{"compound": "BiCoRuO6", "space_group": "P312", "method": "r2SCAN+U", "volume per atom [Å³ per atom]": 12}
{"compound": "BeCdGe₂As₄", "space_group": "No. 82", "method": "r2SCAN", "volume per atom [Å³ per atom]": 22}
{"compound": "α-NaNH2", "space_group": "Fddd", "method": "r2SCAN", "volume per atom [Å³ per atom]": 11, "measured": "volume = 11.79 Å³/atom (diffraction)"}
{"compound": "NaH₂PO₄·H₂O", "space_group": "No. 33", "method": "r2SCAN", "volume per atom [Å³ per atom]": 10}
{"compound": "MgSnF6", "space_group": "R-3", "method": "r2SCAN", "volume per atom [Å³ per atom]": 13}
{"compound": "LiSr4B3N6", "space_group": "Im-3m", "method": "r2SCAN", "volume per atom [Å³ per atom]": 15, "measured": "volume = 14.80 Å³/atom (diffraction)"}
{"compound": "SrIn₂F₈", "space_group": "No. 12", "method": "r2SCAN", "volume per atom [Å³ per atom]": 12}
{"compound": "Li₂SnSe₃", "space_group": "No. 9", "method": "r2SCAN+rVV10", "volume per atom [Å³ per atom]": 25, "measured": "volume = 25.08 Å³/atom (173 K, diffraction)"}
{"compound": "Ga₂SeS₂", "space_group": "No. 109", "method": "r2SCAN+rVV10", "volume per atom [Å³ per atom]": 24}
{"compound": "PdAs₂", "space_group": "No. 205", "method": "r2SCAN", "volume per atom [Å³ per atom]": 18, "measured": "volume = 17.87 Å³/atom (diffraction)"}
{"compound": "orthorhombic perovskite NaMgH₃", "method": "r2SCAN", "volume per atom [Å³ per atom]": 11, "measured": "volume = 11.38 Å³/atom (diffraction)"}
{"compound": "RbCoCl₃", "space_group": "No. 194", "method": "r2SCAN+U+rVV10", "volume per atom [Å³ per atom]": 25}